## tetragonal urea (CH4N2O)
DFT-LDA results
electron effective mass: 0.79 mₑ

## HgSb2SeSCl2 (Cm), biaxially strained by -1% in the (100) plane
PET-OMat-S (machine-learned potential) results
remark: doubtful: it relaxed to a cell whose proportions differ from the given one's by over 8%
ΔE vs. the undeformed cell: 0.454 meV/atom
⟨σ_∥⟩ (tension positive): -0.247 GPa

## AlCuSSe (P1), ordered, space group P1, 58% unlike pairs
DFT (PBEsol) results
remark: doubtful: it relaxed to a cell whose proportions differ from the given one's by over 8%
E − E(I212121 ordering): 0.054 meV/atom

## Li2MgNi3H9 (P-3m1)
DFT (PBEsol) results
electronic DOS in a window of about ±0.4 eV centered on the Fermi energy: 0.134 states/eV per atom

## indium niobate (P2/c), uniaxial strain ε = +1.5% along [010]
LAK results
electron effective mass: 1.82 mₑ

## MoCu (R-3m)
vdW-DF3-opt1 results
cell volume per atom: 13.7 Å³/atom

## Zr2SrBaAs4O16 (C2/m), shear strain of +2.4% between the [010] and [001] directions
r2SCAN meta-GGA results
ΔE vs. the undeformed cell: 0.842 meV/atom
shearing stress: 0.714 GPa

## Nb5Ba2O9 (P4/mmm), biaxially strained by +1.5% in the (100) plane
DFT (PBEsol) results
cell volume per atom: 13.4 Å³/atom
experiment: unstrained Nb5Ba2O9 (P4/mmm): volume = 13.29 Å³/atom (diffraction)